We ran PBEsol on SrMgHfZrO6 in Pmm2 and found that its a-axis length is 5.782 Å, its b-axis lattice constant is 5.786 Å, its unit cell dimension c is 4.186 Å, its ρ is 5.664 g/cc, its average nearest-neighbor distance is 2.083 Å and its shortest Mg–neighbor distance in the first coordination shell is 2.077 Å. When ZB InP (+1.2% shear, axes [110] and [001]) is calculated with PBE (remark: without LO-TO splitting), the top zone-centre optical mode is 285 1/cm. As measured, InP (F-43m) has a highest zone-centre phonon of 304 cm⁻¹ (at room temperature, by Raman scattering, on a single crystal). We ran HSE06@PBE on AlB7N8 in Cm and found that its calculated min. direct gap is 3.656 eV. We ran MACE-MPA-0 (machine-learned potential) on WTa5N6 in C2/m and found that its arithmetic mean of the Voigt and Reuss shear moduli is 158.0 GPa, its Young's modulus E in the Hill approximation is 418.9 GPa, its Voigt-Reuss-Hill Poisson ratio ν_VRH is 0.326, its longitudinal sound velocity vl (polycrystalline) is 6.353 km/s, its isotropic aggregate VS is 3.232 km/s and its Debye temperature derived from elastic moduli is 488.9 K. We ran HSE03 on CsCu2Br3 in Cmcm and found that its calculated min. direct gap is 3.188 eV. When CsCu2Br3 (Cmcm) is measured, the optical gap is 3.89 eV (powder, photoluminescence excitation peak at room temperature). We ran SevenNet-l3i5 (machine-learned potential) on half-Heusler CePdBi and found that its V/N is 27.1 Å3/atom. We ran SevenNet-l3i5 (machine-learned potential) on Sn2GeSi3N8 in Pm and found that its V/N is 13.0 Å3/atom. We ran LDA on high quartz (SiO2) and found that its V/N is 13.6 Å3/atom. As measured, it has a volume of 13.23 Å³/atom (diffraction).